crystal & space group & system & experimental value & method & remark & result \\
\hline
GeS₂ & P3₁21, trigonal & - & GeS2 (phase not stated): band gap = 3.4 eV & r2SCAN meta-GGA & - & calculated band gap 2.31 eV \\
Hf9Ta2NbO3 & P-3m1 & -1.5% uniaxial strain along [0001] & - & PBEsol+DMFT & - & maximum long-time d-shell magnetic moment in the paramagnetic phase 0.117 μ_B; largest instantaneous d-shell moment m_inst 1.749 μ_B; mass enhancement m*/m 1.018 \\
CdMg7S6Se2 & P3m1 & - & - & MACE-MPA-0 (machine-learned potential) & - & formation energy per atom -1.28 eV atom⁻¹ \\
Hf2ZrSiC4 & P3m1 & P3m1 order with 10% unlike pairs & - & HSE06 hybrid DFT & - & ρ 7.461 g cm⁻³; nearest-neighbor distance averaged over all atoms 2.052 Å; length of lattice vector a 3.505 Å; cell parameter along the c axis 21.94 Å \\
Sr₂CaB₂Se₆ & C2/m, monoclinic & in the unit cell of Ba₂CaB₂Se₆ & - & N12 & - & CBM effective mass 0.97 m_e \\
MgPb2Sn2Te5 & R3m & - & - & mBEEF & - & CBM effective mass 0.15 m_e \\
Co₆Al₅Si & Cmmm, orthorhombic & - & - & BLYP & doubtful: it includes the strain energy of another functional's geometry & formation energy per atom -0.51 eV atom⁻¹ \\
NbTi₆Mo & P4/mmm, tetragonal & - & - & SevenNet-l3i5 (machine-learned potential) & - & C44 6.99 GPa; polycrystalline Poisson's ratio ν (Hill average) 0.456; polycrystalline longitudinal sound velocity 5.117 km s⁻¹; isotropic aggregate V_S 1.459 km s⁻¹; Debye temperature from elastic constants 193.4 K \\
RuIrO₄ & Cmmm, orthorhombic & - & - & GGA-PBEsol & - & electronic DOS in a window of about ±0.2 eV centered on the Fermi energy 0.465 states/eV per atom \\
Mo₂OsTe₄ & P1̄, triclinic & - & - & HSE06 hybrid DFT & - & calculated smallest direct gap 0.918 eV \\
Sn₆Ge₅Si₅ & P3m1, trigonal & - & - & GGA-PBEsol & - & V/N 26.0 Å³ per atom \\
Ag4InBi & F-43m & - & - & WC & - & formation energy per atom 0.02 eV atom⁻¹ \\
ZnMnF₆ & P312, trigonal & - & - & GGA-PBEsol & - & CBM effective mass 1.94 m_e \\
TaPd₇ & I4/mmm, tetragonal & - & - & GGA-PBEsol & - & formation energy per atom -0.34 eV atom⁻¹ \\
InAg₆Al & P4/mmm, tetragonal & - & - & HSE06 hybrid DFT & doubtful: it includes the strain energy of another functional's geometry & formation energy per atom -0.04 eV atom⁻¹ \\
FeSCl & C2/m, monoclinic & - & - & rev-vdW-DF2 & - & formation energy per atom -0.67 eV atom⁻¹ \\
C14H24Ge2 & C2/m & - & - & r2SCAN+rVV10+SOC & doubtful & CBM effective mass 2.47 m_e \\
In₄AlP₂Sb₃ & C2, monoclinic & - & - & GGA-PBEsol & - & ρ 6.515 g cm⁻³; nearest-neighbor distance averaged over all atoms 2.780 Å; length of lattice vector a 3.098 Å; unit-cell parameter b 39.07 Å; cell parameter along the c axis 4.143 Å; conventional unit cell angle β 111.8 deg \\
Ge₄SiC₅ & R3m, rhombohedral & - & - & r2SCAN+rVV10 & - & V/N 12.6 Å³ per atom \\
TlCu₃Se₂ & C2/m, monoclinic & - & - & r2SCAN meta-GGA & - & calculated band gap 0.28 eV \\
Sn₂TiO₄ & P4₂/mbc, tetragonal & - & - & r2SCAN meta-GGA & - & reciprocal of the direction-averaged inverse hole effective mass 0.876 m_e \\
Fe2Pd3 & Cmcm & spins parallel & - & r2SCAN meta-GGA & - & electronic DOS in a window of about ±0.4 eV centered on the Fermi energy 0.767 states/eV per atom; electron spin polarization in an energy window around E_F -65.56 %; largest atomic spin magnetic moment 3.249 μ_B \\
orthorhombic perovskite MgGeO₃ & - & - & - & GGA-PBEsol & - & CBM effective mass 0.38 m_e \\
Hg₂SO₄ & P2/c, monoclinic & (001) biaxial strain, ε = +1.2% & - & rev-vdW-DF2 & - & energy relative to the unstrained structure 0.719 meV per atom; average in-plane stress (σ_xx + σ_yy)/2 (tensile > 0) 0.757 GPa \\
C7H7NO2Se4 & P21/c & on the lattice of C7H7NO2S4 & - & rVV10 & - & calculated band gap 1.02 eV \\
TaW₂S₂Se₄ & P3m1, trigonal & under 1 GPa & - & r2SCAN+D3(BJ) & - & V/N 20.2 Å³ per atom \\
ZrNbGe₂ & P6̄m2, hexagonal & under 5 GPa & - & GGA-PBEsol & - & optical reflectivity at a wavelength of 589 nm 43.43 %; refractive index n (λ = 589 nm) 3.287; imaginary part of the refractive index at 589 nm 2.205; refractive index n (λ = 193 nm) 2.188; imaginary part of the refractive index at 193 nm 2.091 \\
Al₆GaP₄As₃ & R3m, rhombohedral & (0001) biaxial strain, ε = +0.8% & - & HSE06 hybrid DFT & - & length of lattice vector a 3.961 Å; cell parameter along the c axis 67.09 Å; ρ 3.170 g cm⁻³; nearest-neighbor distance averaged over all atoms 2.396 Å; d_min(As–first shell) 2.436 Å; maximum first-shell As–neighbour separation r_max 2.455 Å \\
Co₄NiPd₃ & R3̄m, rhombohedral & - & - & TM & - & net magnetization 1.11 μ_B/atom \\
SrCoHgGa2 & P4/mmm & - & - & HSE03 & - & calculated band gap 0.00 eV \\
Ti₃Cr₂ & R3̄m, rhombohedral & - & - & GGA-PBEsol & - & electronic DOS in a window of about ±0.2 eV centered on the Fermi energy 1.018 states/eV per atom \\
TaO₂ & P3̄m1, trigonal & - & TaO2 (P42/mnm): band gap = 0.3 eV (film, spectroscopic ellipsometry) & HSE06+D3(BJ) & - & calculated band gap 0.00 eV \\